According to WC, IrGa2Al6 (P-62m) has a V/N of 16.6 Å³/atom.
According to r2SCAN+rVV10, Sc<sub>3</sub>Ag<sub>2</sub>Cu (P-3m1, trigonal) has a V/N of 18.8 Å³/atom.
At the DFT-PBEsol level, Mg<sub>6</sub>ZnGa<sub>2</sub> (P-62m, hexagonal) shows a V/N of 19.4 Å³/atom.
At the PET-OMAD-S (machine-learned potential) level, B<sub>5</sub>PBi<sub>2</sub>Sb<sub>2</sub> (Imm2, orthorhombic) shows a V/N of 17.2 Å³/atom.
Experiment gives unstrained TbCuAs2 (P4/nmm) a volume of 18.83 Å³/atom (293 K, diffraction). At the DFT-PBEsol level, TbCuAs<sub>2</sub> (P4/nmm, tetragonal) (+0.75% biaxial strain in the (001) plane) shows a V/N of 18.1 Å³/atom.
Measurements on unstrained BaZn2As2 (Pnma) find a volume of 23.19 Å³/atom (diffraction). According to PET-OMAD-S (machine-learned potential), BaZn<sub>2</sub>As<sub>2</sub> (P-3m1, trigonal) (+2% biaxial strain in the (0001) plane) has a V/N of 24.1 Å³/atom.
According to MS-B86bl, Sc<sub>2</sub>S (P6<sub>3</sub>mc, hexagonal) has a V/N of 21.1 Å³/atom.
At the DFT-PBEsol level, WCu<sub>2</sub>Zn (P4/mmm, tetragonal) shows a V/N of 12.9 Å³/atom.
According to r2SCAN+rVV10, SnHfMoS<sub>6</sub> (P3m1, trigonal) has a V/N of 21.0 Å³/atom.
According to PET-OMAD-S (machine-learned potential), MgCd<sub>3</sub>S<sub>2</sub>Se<sub>2</sub> (Fmm2, orthorhombic) has a V/N of 25.8 Å³/atom.
At the DFT-r2SCAN level, Pb<sub>2</sub>Ge<sub>3</sub>C (Cm, monoclinic) shows a V/N of 24.0 Å³/atom.
At the DFT-r2SCAN level, Pb<sub>3</sub>MoO<sub>6</sub> (C2/m, monoclinic) shows a V/N of 15.5 Å³/atom.
At the vdW-DF level, cesium bromodichloride (P6<sub>3</sub>/mmc, hexagonal) shows a V/N of 52.1 Å³/atom.
According to DFT-r2SCAN, PtAg (Pmmn, orthorhombic) has a V/N of 16.2 Å³/atom.
In experiments on unstrained Sr2CuO2Cl2 (I4/mmm), the volume is 17.63 Å³/atom (diffraction). According to DFT-PBEsol, SCOC (I4/mmm, tetragonal) (+1% uniaxial strain along [110]) has a V/N of 17.3 Å³/atom.
Experiment gives PuSi (Pnma) a volume of 21.85 Å³/atom (diffraction). According to GAM, PuSi (Pm-3m) has a V/N of 19.6 Å³/atom.
At the MEAM (force field) level, Pd5Cu (Cmmm) (+1.5% biaxial strain in the (001) plane) shows a V/N of 14.2 Å³/atom.
According to HISS, In7Pb5 (Pmm2) (+1.5% biaxial strain in the (001) plane) has a V/N of 28.7 Å³/atom.
According to DFT-r2SCAN, Mo<sub>2</sub>CoPt<sub>2</sub>CuAl<sub>2</sub> (P-4m2, tetragonal) (remark: doubtful: a missing or small moment may come from starting with too little spin, or none) has a V/N of 14.2 Å³/atom.
Measurements on BP (F-43m) find a volume of 11.77 Å³/atom (diffraction). At the rSCAN level, wurtzite boron monophosphide shows a V/N of 11.6 Å³/atom.
In experiments on unstrained C14H14N4O6 (P-1), the volume is 9.08 Å³/atom (100 K, diffraction). According to rVV10, C<sub>14</sub>H<sub>14</sub>N<sub>4</sub>O<sub>6</sub> (P-1, triclinic) (+1.5% uniaxial strain along [100]) has a V/N of 8.9 Å³/atom.
At the HSE06+D3 level, La<sub>2</sub>SnBr<sub>2</sub> (R-3m, rhombohedral) shows a V/N of 36.2 Å³/atom.
According to DFT-PBEsol, In3Ga4SbAs6 (Cm) has a V/N of 25.8 Å³/atom.
In experiments on unstrained SiO2 (P6222), the volume is 13.23 Å³/atom (diffraction). At the BKS (force field) level, beta-quartz silicon(IV) oxide (-1.6% uniaxial strain along [0001]) shows a V/N of 13.8 Å³/atom.